Simulation summary

Ge3Si5 [Pm] / LAK / calculated smallest direct gap 1.275 eV
PtNiGe2 [Pmn21], -0.5% biaxial strain in the (001) plane / WC / density of states within about 0.2 eV of the Fermi level 0.336 states/eV per atom / energy relative to the unstrained cell 0.623 meV/atom / mean in-plane stress, positive in tension -1.162 GPa
Nb2 O10 Ta1 V1 [Cm, #8], external pressure of 10 GPa / r²SCAN / mean electron mass 0.78 electron masses
ScAlO3 [I4/mcm] / LDA / energy of formation -3.49 eV per atom
α-GaN, -1% axial strain in the [0001] direction / PET-MAD-S 1.6+D3(BJ) (machine-learned potential) / volume 11.2 Å³ per atom [expt.: unstrained GaN (P63mc): volume = 11.52 Å³/atom (diffraction)]
Co1 Fe1 Nb1 Si1 [F4̄3m, #216], +3% axial strain in the [110] direction / rSCAN / density of states within about 0.2 eV of the Fermi level 0.218 states/eV per atom / mean Fermi velocity 2.778 10⁵ m/s / spin polarisation near the Fermi level 95.99 % / largest spin moment on one atom 1.211 μB
Ba1 O6 Pb1 Zr2 [Amm2, #38], under biaxial strain of +4.5% in the (001) plane, other dimensions fixed / AM05 / mean electron mass 0.86 electron masses
VWS4 [P-3m1] / PBE+D3(BJ) / energy of formation -0.97 eV per atom
Mg1 P2 S6 Sn1, isolated sheet, strained -0.8% along both in-plane axes / PET-MAD-S 1.6 (machine-learned potential) / energy relative to the unstrained cell 1.002 meV/atom / mean in-plane stress, positive in tension -0.564 N/m
Li1 N1 O3 [R3m, #160] / PBE+D3(BJ) / mean electronic relative permittivity 2.267 / long-wavelength refractive index (mean over directions) 1.506 / birefringence (extraordinary less ordinary index) -0.248 [expt.: Li1 N1 O3 (R-3c): refractive index = 1.737 (at 589 nm, in the basal plane)]
Ge5Si [Imm2], +1% biaxial strain in the (001) plane, other dimensions held / GFN1-xTB (tight binding) (remark: doubtful: the gap is so narrow that the bands may be inverted) / hole mass (harmonic mean over directions) 0.217 m_e
beta-V₂H [C2/m, #12], under biaxial strain of +3% in the (001) plane, other dimensions fixed / PET-OMAD-S (machine-learned potential) / energy relative to the unstrained cell 19.86 meV/atom / mean in-plane stress, positive in tension 10.88 GPa
Ag1 Cu3 O2 [R3̄m, #166] / GW (G0W0@PBE) / calculated smallest direct gap 1.483 eV
HfTa2C3 [C2/m], -1.5% uniaxial strain along [010] / PET-OMat-S (machine-learned potential) / volume 11.5 Å³ per atom
As5 B4 Sb1 [R3m, #160] / GFN1-xTB (tight binding) / density of states within about 0.2 eV of the Fermi level 0.152 states/eV per atom
N3 Sc2 Y1 [Immm, #71] / SevenNet-l3i5 (machine-learned potential) / shear modulus (Hill average) 120.6 GPa / Young's modulus (Hill average) 295.7 GPa / Poisson's ratio (Hill average) 0.226 / longitudinal speed of sound in a polycrystal 8.409 km/s / transverse speed of sound in a polycrystal 5.006 km/s / elastic Debye temperature 707.2 K